crystal  symmetry  theory  volume [Å³ per atom]  experimental value
Nb2Ge  Pnnm  r2SCAN  17.4  -
half-Heusler MgAuSn  F-43m  r2SCAN  22.2  volume 21.95 Å³/atom (diffraction)
Mg8TiMo15O32  C2/m  r²SCAN+U  12.0  -
Hf10Pt3B17  Cmcm  r2SCAN  11.0  -